1. LaNbO4 (lanthanum niobate) (I41/amd, tetragonal): r²SCAN highest zone-centre vibration of the computed cell 878.1 cm⁻¹
2. MnTe (manganese(II) telluride) (Cmc21, orthorhombic), +2.4% [100] uniaxial strain: PBE0-1/3 highest zone-centre vibration of the computed cell 190.2 cm⁻¹, largest spin moment on one atom 4.677 μB, energy relative to the unstrained cell 2.097 meV/atom, uniaxial stress, positive in tension 0.861 GPa [lab value: unstrained MnTe (hexagonal NiAs type, P63/mmc): ordered moment 4.8 μB (for Mn, neutron diffraction)]